Computed values

According to RPBE, the (111̄) surface plane of AlCa₂Ir₂ (C2/c) has an adsorption energy of N by RPBE of -0.12 eV.

According to r2SCAN+rVV10, the (010) surface plane of O₈SeSiSm₂ (P1̄) has a surface energy of 0.67 J/m2.

At the HSE06 level, As₉Bi₇O₂₄ (P1) shows a computed band gap with spin-orbit coupling of 3.52 eV.

According to r2SCAN+rVV10, the (112̄0) surface plane of As₂Be₄O (R3̄) has a surface energy of 0.64 J/m2.

According to r2SCAN, CaHfN₂ (R3̄m) has a magnetic moment of 0.00 μB/atom.

According to r2SCAN, the (130) surface of Mg3(SO4)2(SeO4) (Pnma) has an ionization potential of 7.83 eV.

At the r2SCAN level, Se₈Tb₆Th (C2/m) shows a shear modulus of 34 GPa and a Young's modulus of 89 GPa.

At the r2SCAN level, 4H-Au (P6₃/mmc) shows a magnetic moment of 0.00 μB/atom.

According to r2SCAN+rVV10, BiLa₂Pb (Cmcm) has a formation energy of -1.04 eV/atom.

At the r2SCAN+U level, the (100) surface plane of Cr₂Ni₈O₁₁ (P1̄) shows a surface energy of 1.81 J/m2.

According to r2SCAN, Pt₇Ti (I4/mmm) has a magnetic moment of 0.00 μB/atom.

According to HSE06, As₂BaZr (R3̄m) has a computed band gap of 0.00 eV.

According to r2SCAN, the (011̄) surface plane of O₁₃Si₄V₂ (P1) (remark: may be polar) has a surface energy of 1.37 J/m2.

At the r2SCAN+rVV10 level, GaN₃Sr₃ (P2₁/c) shows a volume of 17.1 Å³/atom. Experimentally, GaN3Sr3 (P63/m) has a volume of 19.25 Å³/atom (235 K, diffraction).

According to r2SCAN, Cs2CaCl4 (I4/mmm) has a volume of 35.8 Å³/atom.

According to r2SCAN, Ba₂Ca₂H₅RbS₄Sr₂ (I4/mmm) has a formation energy of -1.44 eV/atom.

At the revTPSS level, C₉Na₂Nb₂Ta₇ (I4/mmm) shows a volume of 12.9 Å³/atom.

At the r2SCAN level, Co₂Hf₂Na₅O₂₄TlV₆ (C2) shows a volume of 13.2 Å³/atom.

At the r2SCAN level, C₄Ta₄W (Pnma) shows a volume of 11.8 Å³/atom.

According to r2SCAN, GaNa₃O₅ (P1̄) has a shear modulus of 20 GPa and a Young's modulus of 52 GPa.

According to r2SCAN, AlO₃Rh (R3̄) has a shear modulus of 122 GPa and a Young's modulus of 315 GPa.

At the HSE06 level, FeNi₂O₆Sb (R3) shows a computed band gap of 3.39 eV.

At the r2SCAN level, the (0001) surface plane of LiO₂Ta (P6₃/mmc) shows a surface energy of 1.14 J/m2.

According to PBEsol, hcp Ir has a density of 22.62 g/cm³, an energy above competing phases of 78 meV/atom and a states at Fermi level of 1.12 per eV per atom. When Ir (fcc, Fm-3m) is measured, the density is 22.56 g/cm³ (293.15 K).

At the a fit to the RPA's screening (on r2SCAN's bands) level, Ba3SrAg8Si4S16 (P-42m) shows an inverse range of the screening of 1.28 Å⁻¹.

According to TASK, ordered In₀.₂Al₀.₈N (I4̄) has a computed band gap of 4.08 eV. Experimentally, In0.2Al0.8N (alloy, P63mc) has a band gap of 4.24 eV (film, along c, 300 K, spectroscopic ellipsometry).

At the r2SCAN+rVV10 level, Bi₂O₁₃V₄ (Cmc2₁) shows a volume of 11.9 Å³/atom.

At the HSE06 level, Bi₅Br₄I₄O₈Y₃ (Cmm2) shows a computed band gap of 3.11 eV.

At the r2SCAN+rVV10 level, CuBe2GaTe4 (Pmn21) shows a density of 5.59 g/cm³, an energy above competing phases of 21 meV/atom and a cohesive energy of 3.49 eV/atom.

According to r2SCAN, CaSbTeY (P4/mmm) has a magnetic moment of 0.00 μB/atom.

According to r2SCAN, CsF₅OTe (P1) has a shear modulus of 6 GPa and a Young's modulus of 16 GPa.

According to DD-RSH-CAM with spin-orbit coupling, Cd3ZnO4 (R32) has a computed band gap of 2.89 eV. Measurements on Cd3ZnO4 (alloy, Fm-3m) find an optical gap of 2.8 eV.